Calculated properties

PET-MAD-S 1.6 (machine-learned potential) run on F6NaTiTl [F-43m] finished: shear modulus (Hill average) = 14.96 GPa, Young's modulus (Hill average) = 38.98 GPa, elastic constant C11 = 62.78 GPa, elastic constant C12 = 17.96 GPa, elastic constant C44 = 11.35 GPa
DFT (PBEsol) run on Cs2AgScCl6 [P4/mmm], +0.75% biaxial strain in the (001) plane finished: volume = 28.6 Å³ per atom
DFT (PBEsol) run on PtNi7Ge7Si [Cm] finished: lattice constant a = 11.53 Å, lattice constant b = 6.908 Å, lattice constant c = 5.366 Å, density = 8.877 g/cm³, mean distance to the nearest neighbour = 2.332 Å, β of the conventional cell = 90.08 °
optB86b-vdW run on HfLi2Se6W [R3] finished: mean electron effective mass = 0.81 electron masses
DFT (PBE) run on RuW [P4/mmm] finished: volume = 15.0 Å³ per atom
RPBE run on face-centered cubic elemental ruthenium finished: elastic constant C44 = 240.1 GPa, Poisson's ratio (Hill average) = 0.241, longitudinal speed of sound in a polycrystal = 6.683 km/s, transverse speed of sound in a polycrystal = 3.905 km/s, elastic Debye temperature = 535.0 K [measured: Ru (P63/mmc): longitudinal speed of sound = 6.75 km/s (single crystal), Debye temperature = 600 K (0 K); Ru (hcp, P63/mmc): Poisson's ratio = 0.25, transverse speed of sound = 3740 m/s]
DFT (PBEsol) run on AlCl6Cs2Na [Fm-3m], -1% biaxial strain in the (001) plane finished: energy relative to the unstrained cell = 0.863 meV/atom, mean in-plane stress, positive in tension = -0.522 GPa
PBE+D3(BJ) run on beryllium dibromide [Ibam], -3% uniaxial strain along [001] finished: longest distance from Br to its first shell of neighbours = 2.181 Å, mean transverse strain = 0.726 %
PET-MAD-S 1.6 (machine-learned potential) run on Al4NP3 [P-43m] finished: shear modulus (Hill average) = 62.27 GPa, Young's modulus (Hill average) = 155.7 GPa, elastic constant C11 = 159.2 GPa, elastic constant C12 = 75.93 GPa, elastic constant C44 = 81.54 GPa, Poisson's ratio (Hill average) = 0.250
DFT (PBE) run on CaMn2Ga2 [I4/mmm] finished: density = 5.218 g/cm³, mean distance to the nearest neighbour = 2.642 Å, lattice constant a = 4.026 Å, lattice constant c = 11.36 Å, mean distance from the Ga site to its 5 nearest neighbours = 2.545 Å
MACE-MPA-0 (machine-learned potential) run on IrW [Pm-3m] finished: formation energy = 0.38 eV per atom
HSE06 hybrid DFT run on wurtzite gallium mononitride [P63mc] finished: calculated smallest direct gap = 3.235 eV [measured: band gap = 3.45 eV (298 K, direct)]
LAK run on ordered Sb2S1.5Te1.5, ultrathin sheet, +2% biaxial strain in its plane (remark: doubtful) finished: electron affinity = 5.10 eV
DFT (PBE) run on HgMnS2 [P3m1] (remark: not the ground state) finished: lowest optical phonon at the zone centre (negative if imaginary) = 36.22 cm⁻¹
GW (G0W0@PBE) run on WZ aluminium arsenide finished: calculated smallest direct gap = 2.589 eV [measured: AlAs (phase not stated): smallest direct gap = 3.05 eV (4 K)]
GFN1-xTB (tight binding) run on N8Si5Zr [I-4] finished: elastic constant C33 = 241.9 GPa, elastic constant C44 = 74.86 GPa